At the the study of a defect (r²SCAN, against HSE06's band edges) level, Na on the Li site (NaLi) in AlLiSi2As4 (#7) shows a defect formation energy E_f (EF at midgap, most favorable chemical potentials) of 0.99 eV.
According to DFT (r2SCAN), TaGaF6 (#206) has a ΔHf of -3.1 eV per atom.
At the r²SCAN+rVV10 level, LaZn2AlSi (Imm2) shows a volume of 19 A^3/atom.
According to r²SCAN+rVV10, La (P63/mmc) has a volume of 38 A^3/atom. When La (Fm-3m) is measured, the volume is 37.03 Å³/atom (diffraction).
According to hybrid DFT (HSE06), Ga2InO3N (#9) has a calculated smallest direct band-gap energy Eg,dir of 2.46 eV and a D_calc of 6.31 g/cm³.
According to DD-RSH-CAM with spin-orbit coupling, ordered Cd0.25Zn0.75Te (#121) has a calculated Eg of 2.2 eV.
At the DFT (r2SCAN) level, the (010) CdCu2SiTeSe3 surface (#8) shows a surface energy of 0.5 J/m².
At the r²SCAN+U level, Cu3Ba2O5 (#65) shows a max. atomic moment of 0.57 μ_B, a μ_0M_s of 0.00 T and an E(lowest non-FM order) − E(FM) of -162 meV per magnetic atom.
At the r²SCAN+rVV10 level, Ac11RaSb4Te8 (#164) shows a specific surface energy of the easiest face in its most favourable termination of 0.59 J/m².
At the r²SCAN+rVV10 level, MnBiSbSeS3 (#36) shows a net magnetization of 0.0 Bohr magnetons per atom.
At the HSE06+D3 level, ordered BeTe0.5Se0.5 (#33) shows a ΔHf of -0.7 eV per atom.
At the r²SCAN+U+rVV10 level, CrNaF6 (#62) shows a modulus of rigidity of 14 GPa and an E of 36 GPa.
At the r²SCAN+rVV10 level, In4Tl2AuCs2 (#139) shows an average surface energy γ_avg of the Wulff particle of 0.25 J/m², an area fraction of the dominant facet family in the Wulff shape of 55 %, a flatness of the equilibrium crystal habit of 2.28, an elongation of the equilibrium crystal shape of 1 and a formation energy at a particle size of 5 nm of -0.153 eV per atom.
At the r²SCAN+U level, the (100) surface of MgMo2O4 (Fd-3m) (remark: may be polar) shows a surface energy of 1.9 J/m².
At the r²SCAN+U+rVV10 level, the (10-3) CuMgO4H4 surface (#14) (remark: perhaps lowered by a distortion) shows a surface energy of 0.7 J/m².
At the DFT (r2SCAN) level, Ga2Ir2Ge (#116) shows a volume of 16 A^3/atom.